According to PBEsol, the orthorhombic LuNi(010) surface in Pnma, #62 (4.0 Å slab) has a surface energy σ of 1.55 J m⁻².

According to EV93, the orthorhombic Si₂GeSn(010) surface in Fmm2, #42 (film thickness: 14.5 Å, termination: H) has an EA of 3.37 eV.

At the r2SCAN level, CaCu3Ge4O12 in Im-3 shows a bulk modulus B of 235 GPa.

At the PBEsol level, K substituting for Sr in cubic perovskite SrFeO3 in Pm-3m (1 in 8) shows a substitution energy of 4.07 eV.

At the vdW-DF-cx level, silver at the silicon position in Ni₂SiO₄ spinel (1 of 4 replaced) (remark: doubtful: it includes the strain energy of another functional's geometry) shows a substitution energy of 6.79 eV.

At the PET-MAD-S 1.6+D3(BJ) (machine-learned potential) level, monoclinic In₄Te₃S in Pm, #6 (remark: doubtful: it relaxed to a cell whose proportions differ from the given one's by over 8%) shows a bulk modulus B of 28 GPa.

In experiments on BaRu2As2 (I4/mmm), a = 4.152, c = 12.25 Å (ThCr2Si2-type tetragonal, 300 K, powder XRD). At the PBEsol level, ThCr2Si2-type BaRu₂As₂ shows a cell parameter a of 4.145 Å and a unit-cell parameter c of 12.05 Å.

According to r²SCAN+D3(BJ), the hexagonal Mg₂PdGa₃(101̄0) surface in P6₃/mmc, #194 (4.5 Å slab) (remark: doubtful) has a work function φ of 3.92 eV.